Computed values

Calculations on OsAl6 (Cmcm) with DFT (r2SCAN) yield a ΔHf of -0.30 eV/atom.
With a learned potential, on slabs that it relaxed and DFT didn't, we obtain for Zr15O8 (P31m) a weighted surface energy ⟨γ⟩ from the Wulff construction (slabs optimised with an ML potential, not with DFT) of 1.13 J m⁻², a surface area share of the dominant form in the equilibrium morphology (slabs relaxed by ML potential, not DFT) of 60 %, a flatness of the Wulff construction from slabs optimized with a machine-learned interatomic potential and not with DFT of 3.09, an elongation of the equilibrium crystal shape from slabs relaxed with a machine-learned potential rather than DFT of 1 and a sphericity of the equilibrium crystal shape from slabs relaxed with a machine-learning potential rather than DFT of 0.74.
With DFT (r2SCAN), we obtain for Hf6N2Po (P2_12_12) an elongation of the Wulff polyhedron of 1.04 and a percentage area of the main crystallographic form in the equilibrium habit of 93 %.
With r2SCAN+rVV10, we obtain for a (102)-oriented CdGeN2 surface (I-42d) a specific surface energy of 1.95 J m⁻².
With OFR2, we obtain for C49 HfSi2 (Cmcm) a computed energy band gap of 0.00 eV. In experiments on HfSi2 (Cmcm), the band gap is 0 eV (metallic, no gap).
Calculations on KSc4Zr4Nb2C9F2 (R-3m) with r2SCAN+rVV10 yield an energy above the convex hull of competing phases of 46 meV per atom, a cohesive energy Ec of 6.99 eV/atom and a density of states at the Fermi level of 0.11 per eV per atom.
Calculations on a (001)-oriented CsLiCdSe2 surface (I-4m2) with r2SCAN+rVV10 (remark: may be polar) yield a specific surface energy of 0.94 J m⁻².
With DFT (r2SCAN), we obtain for AgFeO2 (Pna2_1) a ΔHf of -1.08 eV/atom.
With hybrid DFT (HSE06), we obtain for Ba3Bi2(PO4)4 (C2/c) a volume per atom of 15.0 Å3/atom. Experiment gives Ba3Bi2(PO4)4 (C2/c) a volume of 14.60 Å³/atom (diffraction).
With hybrid DFT (HSE06), we obtain for In2B3N3Se3 (P2) a magnetization M of 0.00 μB/atom.
Calculations on Mn2Ni3In (P-3m1) with DFT (r2SCAN) yield a volume per atom of 13.3 Å3/atom.
Calculations on the (112) surface of V2WRe4Al (I4/mmm) with DFT (r2SCAN) yield a work function φ of 4.27 eV.
With hybrid DFT (HSE06), we obtain for Na8Au2Te5Br2Cl28 (P-1) a computed energy band gap of 3.19 eV.
With r2SCAN+U, we obtain for GeMo31O47N (P1) a computed energy band gap of 2.42 eV.
With DFT (r2SCAN), we obtain for Y2Th3N6 (C2/m) a shear modulus μ of 60 GPa and a Young's modulus of elasticity of 155 GPa.
With DFT (r2SCAN), we obtain for La4O4TeF2 (I4/mmm) a computed minimum vertical gap between the valence and conduction bands of 2.58 eV.
With DFT (r2SCAN), we obtain for CaPtCu4 (P-6m2) a magnetization M of 0.00 μB/atom.
Calculations on a (321)-oriented InTh4Te3 surface (Im-3m) with r2SCAN+rVV10 yield a specific surface energy of 1.11 J m⁻².
With r2SCAN+rVV10, we obtain for KVN2 (C2/c) a shear modulus μ of 19 GPa and a Young's modulus of elasticity of 50 GPa.
With r2SCAN+rVV10, we obtain for SrLaSbS4 (Pnma) a ρ of 4.52 g/cm^3, an energy above the convex hull of competing phases of 13 meV per atom and a cohesive energy Ec of 4.78 eV/atom.
Calculations on KGdI4 (P2/m) with PBEsol, at the ground state's structure yield an estimated energy of the trivalent cerium 5d state below the bottom of the conduction band of 0.81 eV.
With r2SCAN+rVV10, we obtain for AgCu2SbTe4 (I-42m) a volume per atom of 29.0 Å3/atom.
Calculations on VRu5Ir2 (Amm2) with DFT (r2SCAN) yield a computed energy band gap of 0.00 eV.
With r2SCAN0, we obtain for gamma-Mg2SiO4 a computed minimum vertical gap between the valence and conduction bands of 8.54 eV, a ρ of 3.63 g/cm^3 and an energy above the convex hull of competing phases of 52 meV per atom. Experimentally, it has a density of 3.563 g/cm³ (ringwoodite). Experimentally, Mg2SiO4 (forsterite, Pnma) has a band gap of 8.7 eV (300 K, normal-incidence specular reflectance).